Within rev-vdW-DF2, VSn2S5Se (space group P3m1) (-2.4% uniaxial strain along [1-100]) is found to have a lattice constant a of 3.527 Å, a lattice constant c of 17.66 Å, a density of 4.533 g/cm³, a mean distance to the nearest neighbour of 2.506 Å, a shortest distance from Sn to its first shell of neighbours of 2.542 Å and a longest distance from Sn to its first shell of neighbours of 2.569 Å.
Mg2OsH6 (space group Fm-3m) (+2% biaxial strain in the (111) plane, other dimensions held) was studied in HSE06@PBE, where its calculated smallest direct gap equals 4.559 eV.
Within DFT (PBEsol), TaWIr2 (space group P4/mmm) (remark: without LO-TO splitting) is found to have a top optical phonon of 190 cm⁻¹.
AgGa4 (space group P-6m2) was studied in SevenNet-l3i5 (machine-learned potential), where its energy of formation equals 0.03 eV per atom.
Within PBE+U, lithium nickel phosphate (LiNiPO4) (space group Pnma) is found to have a lattice constant a of 10.15 Å, a lattice constant b of 5.914 Å and a lattice constant c of 4.719 Å. Measurements on LiNiPO4 (Pnma) find a = 10.032, b = 5.854, c = 4.677 Å (olivine, single crystal, 300 K, Pnma setting, diffraction, on the paper's own axes).
Cd2HgZnS4 (space group P3m1) (+1.6% biaxial strain in the (0001) plane, other dimensions held) was studied in TPSS, where its mean electron mass equals 0.11 electron masses.
YSc2In2N5 (space group R3m) (+2.4% biaxial strain in the (0001) plane, other dimensions held) was studied in DFT (LDA), where its hole mass (harmonic mean over directions) equals 0.563 m_e and its mean in-plane stress, positive in tension equals 10.80 GPa.
Within CHGNet 0.3.0 (machine-learned potential), ScBN2 (space group Cm) (+2% biaxial strain in the (001) plane, other dimensions held) is found to have an energy relative to the unstrained cell of 8.568 meV/atom and a mean in-plane stress, positive in tension of 6.353 GPa.
tin(II) telluride (SnTe) (space group Pnma) was studied in DFT (LDA), where its density of states within about 0.2 eV of the Fermi level equals 0.036 states/eV per atom, its shear modulus (Hill average) equals 18.16 GPa, its Young's modulus (Hill average) equals 45.63 GPa and its Poisson's ratio (Hill average) equals 0.257. When SnTe (Fm-3m) is measured, the shear modulus is 20.8 GPa (isotropic average of measured elastic constants), the Young's modulus is 51.2 GPa (ultrasonic pulse echo) and the Poisson's ratio is 0.3 (ultrasonic pulse echo).
CdCo3O4 (space group P3m1) was studied in DFT (PBE) (remark: not the ground state), where its largest spin moment on one atom equals 2.365 μB.
ScCdInO4 (space group R3m) was studied in DFT (r2SCAN), where its hole mass (harmonic mean over directions) equals 2.180 m_e.
Within GW (G₀W₀@LDA), STO (SrTiO3) (space group Amm2) (-3% uniaxial strain along [001]) is found to have a calculated smallest direct gap of 3.632 eV. As measured, unstrained SrTiO3 (cubic perovskite, Pm-3m) has a smallest direct gap of 3.77 eV (single crystal, 300 K, spectroscopic ellipsometry).
In3GaAl2N6 (space group P3m1) was studied in PET-OMat-S (machine-learned potential), where its shear modulus (Hill average) equals 74.54 GPa, its Young's modulus (Hill average) equals 190.7 GPa, its elastic constant C11 equals 244.1 GPa, its elastic constant C12 equals 92.33 GPa, its elastic constant C13 equals 83.72 GPa and its elastic constant C33 equals 289.0 GPa.
Within PBE+D4, Ca2AuGaO4 (space group P4/mmm) is found to have a density of states within about 0.2 eV of the Fermi level of 0.147 states/eV per atom.
Tl3Al (space group P4/mmm) was studied in DFT (PBEsol) (remark: doubtful), where its mean Fermi velocity equals 8.419 10⁵ m/s.
Within PBE+D3(BJ), TaW3Se8 (space group Pmm2) is found to have a volume of 20.2 Å³ per atom.
Within PET-OMat-S (machine-learned potential), K2LuAgI6 (space group Fm-3m) is found to have an energy of formation of -1.25 eV per atom.
Within DFT (r2SCAN), PdPb2 (space group I4/mcm) (at 1 GPa) is found to have a density of states within about 0.2 eV of the Fermi level of 0.472 states/eV per atom.
Within DFT (PBE), HfSi2Ge3 (space group Cm) is found to have an energy of formation of 0.14 eV per atom.
Within DFT (PBEsol), IrO2 (space group P42/mnm) (-1% uniaxial strain along [110]) (remark: without LO-TO splitting) is found to have a top optical phonon of 774 cm⁻¹. When unstrained IrO2 (rutile, P42/mnm) is measured, the highest zone-centre phonon is 752 cm⁻¹ (Raman scattering).
Within DFT (PBEsol), wurtzite-stannite Cu2ZnGeS4 (space group Pmn21) is found to have an energy of formation of -0.48 eV per atom.
Within DFT (r2SCAN), LiNiGaCl6 (space group P-31c) (remark: not the ground state) is found to have an energy of formation of -1.28 eV per atom.
aluminium niobate (AlNbO4) (space group P-4m2) was studied in MS2 (remark: doubtful), where its mean electron mass equals 0.71 electron masses.
Ga2PSb (space group R-3m) was studied in DFT (LDA), where its density of states at the Fermi level equals 0.421 states/eV per atom and its mean Fermi velocity equals 11.90 10⁵ m/s.